LDA gives an ultrathin sheet of rhombohedral WSSe (space group R3m) (3 ML) (remark: doubtful) a valence band maximum below the vacuum level of 4.1 eV. LDA gives the (010) surface of K2AgTaS4 (space group Fddd) (13.5 Å film) a valence band maximum below the vacuum level of 5.1 eV. SCAN predicts that an ultrathin sheet of rhombohedral Sb$_{2}$S$_{3}$ (antimony(III) sulfide) (space group R$\bar{3}$m) (3 ML) has a valence band maximum below the vacuum level of 5.6 eV. SCAN gives an ultrathin sheet of orthorhombic germanium(II) selenide (3 ML) a valence band maximum below the vacuum level of 4.7 eV. As measured, GeSe (orthorhombic layered, Pnma) has an ionisation energy of 5.48 eV (XPS). PBEsol predicts that a (11-20) film of GaAlN2 (about 8 Å thick, with Sc for the outermost Ga) has a valence band maximum below the vacuum level of 4.4 eV. LDA predicts that an ultrathin sheet of orthorhombic BN (boron nitride) (space group Fmm2) (2 ML) has a valence band maximum below the vacuum level of 6.0 eV. r2SCAN predicts that the rhombohedral MgPbSeTe (11$\bar{2}$0) surface (space group R3m) (8.5 Å thick layer) has a valence band maximum below the vacuum level of 5.3 eV. HSE06@PBE predicts that the trigonal ordered Hg$_{0.25}$Zn$_{0.75}$S (11$\bar{2}$0) surface (space group P3m1) (7.7 Å thick layer) has a valence band maximum below the vacuum level of 6.7 eV. r2SCAN gives the monoclinic ordered Mg$_{0.8}$Zn$_{0.2}$S (100) surface (space group C2/m) (15.9 Å thick layer) a valence band maximum below the vacuum level of 5.2 eV. PBE predicts that the zinc blende ZnS (110) surface (11.4 Å thick layer) has a valence band maximum below the vacuum level of 6.0 eV. Experiment gives the (110) surface of ZnS (F-43m) an ionisation energy of 7.5 eV ((110) face, photoemission). PBE gives the (100) facet of rutile (titanium(IV) oxide) (7.0 Å thick layer) a valence band maximum below the vacuum level of 7.8 eV. When TiO2 (P42/mnm) is measured, the ionisation energy is 7.36 eV (single crystal, (001) face, photoelectron spectroscopy). HSE06+D3(BJ) gives the trigonal Al$_{3}$PAsSb (11$\bar{2}$0) surface (space group P3m1) (4.1 Å thick layer) a valence band maximum below the vacuum level of 6.0 eV. PBEsol gives the alpha-copper(I) gallium oxide (11$\bar{2}$0) surface (4.5 Å thick layer) a valence band maximum below the vacuum level of 4.8 eV. revPBE+D3(BJ) predicts that an ultrathin sheet of alpha-tin(II) oxide (space group P4/nmm) (1L) has a valence band maximum below the vacuum level of 5.3 eV. Experimentally, SnO (P4/nmm) has an ionisation energy of 4.65 eV (film, p-type, measured in air, photoelectron spectroscopy in air). PBE gives the sphalerite-type cadmium(II) selenide (110) surface (10.7 Å thick layer) a valence band maximum below the vacuum level of 5.6 eV. Measurements on CdSe (wurtzite, P63mc) find an ionisation energy of 6.62 eV ((110) face, photothreshold). r2SCAN gives the trigonal Al$_{3}$PAs$_{2}$ (11$\bar{2}$0) surface (space group P3m1) (5.9 Å thick layer) a valence band maximum below the vacuum level of 5.6 eV. LDA predicts that a (001) film of FeS2 (about 8 Å thick, with Te for the outermost S) has a valence band maximum below the vacuum level of 4.6 eV. LDA predicts that the α-quartz germanium oxide (0001) surface (7.5 Å thick layer) has a valence band maximum below the vacuum level of 8.5 eV. PBEsol predicts that the trigonal Ga$_{3}$PAsSb (11$\bar{2}$0) surface (space group P3m1) (6.1 Å thick layer) has a valence band maximum below the vacuum level of 5.0 eV. PBE gives the zinc blende mercury(II) selenide (110) surface (4.4 Å thick layer) a valence band maximum below the vacuum level of 5.4 eV. In the lab, HgSe (F-43m) shows an ionisation energy of 5.8 eV (photoelectric threshold). LDA gives the (110) surface of rock-salt CaTe (space group Fm-3m) (20.0 Å film) a valence band maximum below the vacuum level of 4.2 eV. rSCAN gives the wurtzite gallium monoarsenide (10$\bar{1}$0) surface (13.8 Å thick layer) a valence band maximum below the vacuum level of 5.2 eV. As measured, GaAs (phase not stated) has an ionisation energy of 5.47 eV (photothreshold). PBE predicts that the tetragonal ordered Sc$_{0.8}$In$_{0.2}$N (110) surface (space group I4/mmm) (6.8 Å thick layer) has a valence band maximum below the vacuum level of 3.8 eV. PBEsol gives a thin (100)-oriented layer of ordered Ga$_{0.4}$Al$_{0.6}$As (approx. thickness: 8 Å, orientation: {110} (parent cubic basis), substitution: Sb for outermost As) a valence band maximum below the vacuum level of 4.6 eV. LAK predicts that the (100) facet of tetragonal KGaF$_{4}$ (potassium tetrafluorogallate) (space group I$\bar{4}$m2) (3.7 Å thick layer) has a valence band maximum below the vacuum level of 8.4 eV. PBE gives a (11-20) film of CdZnS2 (about 8 Å thick (on the ordered crystal's own axes)) a valence band maximum below the vacuum level of 6.1 eV. rSCAN gives the orthorhombic GaB$_{2}$N$_{3}$ (100) surface (space group Imm2) (6.8 Å thick layer) a valence band maximum below the vacuum level of 6.0 eV. PBEsol gives an ultrathin sheet of ordered GaTe$_{0.5}$Se$_{0.5}$ (remark: doubtful) a valence band maximum below the vacuum level of 5.1 eV. PBE predicts that the rhombohedral ordered HgSe$_{0.4}$Te$_{0.6}$ (11$\bar{2}$0) surface (space group R3m) (6.9 Å thick layer) has a valence band maximum below the vacuum level of 5.1 eV. PBE predicts that the trigonal ordered Si$_{0.5}$Ge$_{0.5}$ (11$\bar{2}$0) surface (space group P3m1) (hydrogen-terminated film, 7.9 Å thick) has a valence band maximum below the vacuum level of 4.6 eV. PBEsol gives the (11-20) surface of Ba2Li2CS (space group P-6m2) (8.3 Å film) a valence band maximum below the vacuum level of 2.3 eV. PBE+D3(BJ) predicts that the (110) surface of β-cristobalite SiO2 (space group I-42d) (8.8 Å film) has a valence band maximum below the vacuum level of 8.2 eV. Measurements on SiO2 (amorphous) find an ionisation energy of 9.4 eV.